DFT results

formula; symmetry; system; theory; remark; result; observed
Rb2SF4Cl2; I4/m; -; r²SCAN; -; calculated minimum direct band gap 2.279 eV; -
CaBeSbH; P3m1; -; HSE06; -; calculated minimum direct band gap 2.516 eV; -
ordered Na0.5Cs0.5SrCl3; R3; -; HSE06; -; calculated minimum direct band gap 6.452 eV; -
YPb2BiO6; C2/m; -; LDA; -; calculated minimum direct band gap 1.385 eV; -
KTaO3; Pm-3m; [001]–[110] shear strain: +1.2%; HLE16; -; calculated minimum direct band gap 2.728 eV; unstrained KTaO3 (Pm-3m): smallest direct gap 4.15 eV (295 K, spectroscopic ellipsometry)
K3TaS4; I-43m; -; HSE06; -; calculated minimum direct band gap 3.511 eV; -
Pb2CaMoO6; C2/m; -; HISS; -; "calculated minimum direct band gap 3.377 eV; harmonic mean of the directional hole effective masses 0.651 m_e; polycrystalline shear modulus in the Voigt-Reuss-Hill approximation 43.82 GPa; VRH-averaged elastic modulus E 115.0 GPa; polycrystalline Poisson's ratio ν (Hill average) 0.313; vL (polycrystal) 4.581 km s⁻¹"; -
ordered NaMg0.5Zn0.5As; P-4m2; -; LMBJ; -; calculated minimum direct band gap 1.745 eV; -
KLi2As; R3m; with the lattice vectors of KLi2P; M08-HX; -; calculated minimum direct band gap 2.219 eV; -
AgCuCdSnSeS3; P1; +3% biaxial strain in the (010) plane; HSE06; -; "calculated minimum direct band gap 0.995 eV; energy relative to the unstrained structure 9.590 meV/atom; mean in-plane normal stress in the tension-positive convention 2.127 GPa"; -
wurtzite Si0.5Ge0.5; -; [11-20]–[0001] shear strain: +3.6%; RS-DDH; -; calculated minimum direct band gap 0.847 eV; -
CaMg2P2; P-3m1; uniaxial strain ∥ [0001]: -2.4%; MN15-L; -; calculated minimum direct band gap 2.819 eV; -
H2Sb2ZrO6; P-3m1; -; rVV10; doubtful: it relaxed to a cell whose proportions differ from the given one's by over 8%; calculated minimum direct band gap 2.928 eV; -
ordered Mg0.25Zn0.75S0.625Se0.375; P3m1; -; HSE06; -; calculated minimum direct band gap 2.797 eV; -
NaAgCdSiTe4; I-4; with the lattice vectors of NaAgZnSiTe4; r²SCAN; -; calculated minimum direct band gap 1.765 eV; -
NaAg3HfSe4; P-43m; -; HSE06; -; calculated minimum direct band gap 2.673 eV; -
Zn6TiO8; Fm-3m; -; HSE06; -; calculated minimum direct band gap 3.131 eV; -
ordered In0.5Al0.5P; R3m; +2% (11-20) biaxial strain; evGW0@r²SCAN; -; calculated minimum direct band gap 2.023 eV; In0.5Al0.5P (zincblende random alloy, F-43m): smallest direct gap 2.6 eV (film, low-temperature optical absorption)
ordered Mg0.25Hg0.25Zn0.5Te; P3m1; -; HSE03; -; calculated minimum direct band gap 1.138 eV; -
Li2O; Pnma; +1% uniaxial strain along [010], other dimensions held; PBEsol; -; calculated minimum direct band gap 5.548 eV; -
Ge3O4; P21/c; uniaxial strain ∥ [001]: +1.5%; GLLB-SC; -; calculated minimum direct band gap 4.063 eV; -
ordered In0.5Al0.5P0.25Sb0.75; P-4m2; -; DD-PBE0; -; calculated minimum direct band gap 0.836 eV; -
KSeO2F; P21/m; uniaxial strain ∥ [100]: +0.8%; MN15; -; calculated minimum direct band gap 7.207 eV; -
Ca2AuN; R3m; -; GW (G0W0@r²SCAN); -; calculated minimum direct band gap 1.086 eV; -
SrYScTe4; P2/m; -; HLE17; -; calculated minimum direct band gap 1.137 eV; -
Al3BP4; P-4m2; with the lattice vectors of Ga3BP4; r²SCAN0; -; calculated minimum direct band gap 2.498 eV; -
Ra2LaSbO6; R-3; uniaxial strain ∥ [11-20]: +0.75%; HSE06; -; calculated minimum direct band gap 5.571 eV; -
RbNa2BN2; I4/mmm; -; LDA; -; calculated minimum direct band gap 2.690 eV; -
InAl2NP2; P3m1; at 16 gigapascals; PBEsol; -; calculated minimum direct band gap 0.244 eV; -
Ga2SiTe; I-42d; uniaxial strain ∥ [001]: -1%; TPSSh; -; calculated minimum direct band gap 1.491 eV; -
scheelite-type BiAsO4; -; -; LDA; -; calculated minimum direct band gap 3.148 eV; -
ordered Cu2SnSe1.5S0.5Te; P1; -; HSE06; -; "calculated minimum direct band gap 0.722 eV; harmonic mean of the directional hole effective masses 0.244 m_e"; -